{"compound": "AlN", "space_group": "F-43m", "method": "HSE03", "calculated band gap Eg [eV]": 4.3, "measured": "band gap 5.34 eV (zincblende)"}
{"compound": "Y6C3Se2S", "space_group": "C2/m", "system": "+1.5% biaxial strain in the (001) plane", "method": "HSE06", "calculated band gap Eg [eV]": 0.5}
{"compound": "Al8P7As", "space_group": "P3m1, no. 156", "method": "optB86b-vdW", "calculated band gap Eg [eV]": 1.7}
{"compound": "SrZnO2", "space_group": "Pnma, no. 62", "system": "at 12 GPa", "method": "r2SCAN", "calculated band gap Eg [eV]": 2.8, "measured": "SrZnO2 (Pnma): band gap 3.95 eV (nanostructure, optical absorption edge)"}
{"compound": "Zr4Mo4Al3Ga", "space_group": "Amm2, no. 38", "system": "(001) in-plane biaxial strain of -2.4%", "method": "HSE06", "calculated band gap Eg [eV]": 0.0}
{"compound": "LaInO3", "space_group": "R-3c", "method": "HSE06", "calculated band gap Eg [eV]": 4.5}
{"compound": "ZrNbAl4", "space_group": "P6/mmm, no. 191", "method": "HISS+SOC", "calculated band gap Eg [eV]": 0.0}
{"compound": "Na2AlGaSe4", "space_group": "I-42m, no. 121", "method": "HSE06", "calculated band gap Eg [eV]": 3.0}
{"compound": "Mg2HfZr3In6", "space_group": "I4mm, no. 107", "method": "HSE06", "calculated band gap Eg [eV]": 0.0}
{"compound": "Sc4GeO8", "space_group": "C2/m, no. 12", "method": "optB86b-vdW", "calculated band gap Eg [eV]": 3.4}
{"compound": "MgZn5Te6", "space_group": "P3m1", "system": "+1.6% biaxial strain in the (10-10) plane, other dimensions held", "method": "r2SCAN", "calculated band gap Eg [eV]": 1.6}
{"compound": "In2AlGa3As6", "space_group": "P1", "method": "SOGGA11", "calculated band gap Eg [eV]": 0.6}
{"compound": "zinc-blende AlP", "space_group": "F-43m, no. 216", "method": "HSE06", "calculated band gap Eg [eV]": 2.3, "measured": "band gap 2.45 eV (300 K)"}
{"compound": "NbOsSb", "space_group": "F-43m, no. 216", "method": "GAM", "calculated band gap Eg [eV]": 0.2}
{"compound": "zinc-blende GaBi", "space_group": "F-43m", "method": "optB88-vdW", "calculated band gap Eg [eV]": 0.0}
{"compound": "ZrAu3", "space_group": "I4/mmm, no. 139", "method": "HSE06", "calculated band gap Eg [eV]": 0.0}